Simulation summary

PET-OMat-S (machine-learned potential) run on TaSi4C5 (R3m) finished: shear modulus (Hill average) = 122.3 GPa, Young's modulus (Hill average) = 305.1 GPa, elastic constant C11 = 413.7 GPa, elastic constant C12 = 106.8 GPa, elastic constant C13 = 75.80 GPa, elastic constant C33 = 468.1 GPa
MEAM (force field) run on Mn3Fe5 (Cmm2) finished: shear modulus (Hill average) = 69.56 GPa, Young's modulus (Hill average) = 182.2 GPa, Poisson's ratio (Hill average) = 0.309, longitudinal speed of sound in a polycrystal = 5.718 km/s, transverse speed of sound in a polycrystal = 3.003 km/s, elastic Debye temperature = 437.4 K
PET-OMat-S (machine-learned potential) run on NaCl-type GaN finished: shear modulus (Hill average) = 131.0 GPa, Young's modulus (Hill average) = 325.1 GPa, elastic constant C11 = 308.4 GPa, elastic constant C12 = 159.0 GPa, elastic constant C44 = 190.9 GPa, Poisson's ratio (Hill average) = 0.240; vs experiment: GaN (P63mc): shear modulus 123 GPa (isotropic average of measured elastic constants), Young's modulus 308 GPa (single crystal), Poisson's ratio 0.183 (298 K)
SevenNet-l3i5 (machine-learned potential) run on Mg5Zn2O7 (Immm) finished: shear modulus (Hill average) = 86.88 GPa, Young's modulus (Hill average) = 218.8 GPa, Poisson's ratio (Hill average) = 0.259, longitudinal speed of sound in a polycrystal = 7.789 km/s, transverse speed of sound in a polycrystal = 4.442 km/s, elastic Debye temperature = 686.5 K
SevenNet-0 (machine-learned potential) run on HfGeSi2O8 (Pm) finished: shear modulus (Hill average) = 129.8 GPa, Young's modulus (Hill average) = 331.5 GPa
SevenNet-0 (machine-learned potential) run on NiRhCo (P3m1) finished: shear modulus (Hill average) = 71.34 GPa, Young's modulus (Hill average) = 194.6 GPa, elastic constant C11 = 370.9 GPa, elastic constant C12 = 195.8 GPa, elastic constant C13 = 151.5 GPa, elastic constant C33 = 403.0 GPa
PET-OMAD-S (machine-learned potential) run on HfWN2 (P-6m2) finished: shear modulus (Hill average) = 133.2 GPa, Young's modulus (Hill average) = 346.7 GPa, elastic constant C11 = 461.5 GPa, elastic constant C12 = 204.8 GPa, elastic constant C13 = 216.0 GPa, elastic constant C33 = 423.4 GPa
LDA run on rhombohedral BN finished: shear modulus (Hill average) = 98.67 GPa, Young's modulus (Hill average) = 240.8 GPa, elastic constant C11 = 927.0 GPa, elastic constant C12 = 220.9 GPa, elastic constant C13 = 0.84 GPa; vs experiment: BN (zincblende, F-43m): shear modulus 410 GPa (ceramic, resonance ultrasound spectroscopy with micromechanics correction); BN (α, P63/mmc): Young's modulus 84.83 GPa (ceramic, 298 K, hot-pressed, parallel to pressing direction)